Calculations on a sheet of SnSeS with r2SCAN+D3(BJ)-ATM yield an ionization potential (IP) of 6.5 eV.

Calculations on W_Nb in ScNbSi4 (I4/mmm) (sublattice concentration 1/4) with GGA-PBEsol yield a unit-cell parameter a of 5.079 Å, a unit cell dimension c of 7.883 Å, a mean dopant-site bond length (CN = 8) of 2.628 Å and a change in average atomic volume of -0.903 %.

Calculations on a 2D sheet of tetragonal barium tetrafluorostannate (1L nanosheet) with PBE+D3 yield a theoretical energy band gap of 4.3 eV.

Calculations on ZnSiCS (R3m) with PBE+D3(BJ) yield an E_f of 0.2 eV per atom.

In the lab, Al (Fm-3m) shows a volume of 16.41 Å³/atom (diffraction). Calculations on aluminum (Fm-3m) with GGA-PBEsol yield an atomic volume of 16 Å³/atom.

With GGA-PBEsol, we obtain for Sb_S (site 1 of 3) in MoTiS3Te (P3m1) (16.7% Sb doping) a total magnetization of the cell of 0.196 μB and a largest atomic spin magnetic moment of 0.167 μB.

In experiments on LuTaO4 (P2/c), the volume is 11.92 Å³/atom (diffraction). With r²SCAN, we obtain for LuTaO4 (C2/m) an atomic volume of 15 Å³/atom.

Calculations on wurtzite Si0.5Ge0.5(10-10) surface (10.3-Å-thick slab passivated with hydrogen) with GGA-PBE yield a conduction band minimum below the vacuum level of 3.6 eV.